DFT results

[r²SCAN] PdBe5 (space group P63mc): heat of formation = -0.30 eV per atom
[r²SCAN] K4ZrSe4 (space group P-43m, cubic): theoretical density = 3.04 g/cm^3, decomposition energy (negative if stable) = 80 meV per atom, cohesion energy = 3.59 eV per atom
[r²SCAN] TaSbO4 (space group Cc): average volume per atom = 13.7 Å^3/atom; vs measured: TaSbO4 (Pnna): volume 13.37 Å³/atom (diffraction)
[r²SCAN] rock-salt hafnium mononitride: bulk modulus B = 284 GPa; vs measured: bulk modulus 260 GPa
[r²SCAN] CaZnSi (space group I41md, tetragonal): theoretical density = 3.50 g/cm^3, decomposition energy (negative if stable) = 68 meV per atom, cohesion energy = 3.20 eV per atom, DOS(EF) = 0.37 per eV per atom
[r²SCAN] Mg3In2N4 (space group P-3m1, trigonal): heat of formation = -0.49 eV per atom
[r2SCAN+rVV10] Cs7GaP8O24 (space group P1, triclinic): magnetic moment = 0.00 μ_B/atom
[r2SCAN+rVV10] BaSn(BO3)F (space group Pm, monoclinic): heat of formation = -2.65 eV per atom
[r²SCAN] CsSnI3 (space group Cmmm): maximum eigenvalue of the hole effective-mass tensor = 0.534 mₑ, energy separation to the next band at the valence band maximum = 0.67 eV
[r2SCAN+rVV10] Zr2BN (space group R-3m, rhombohedral): heat of formation = -1.41 eV per atom
[r2SCAN, for the best-conducting or the mean polarisation] CaYPd4Au2 (space group I4/mmm, tetragonal), wavelength: 633, thickness: 10: first plasmon energy Ep (best-conducting or mean polarisation) = 8.75 eV
[r2SCAN+rVV10] PON (phosphoryl nitride) (space group I212121, orthorhombic): magnetic moment = 0.00 μ_B/atom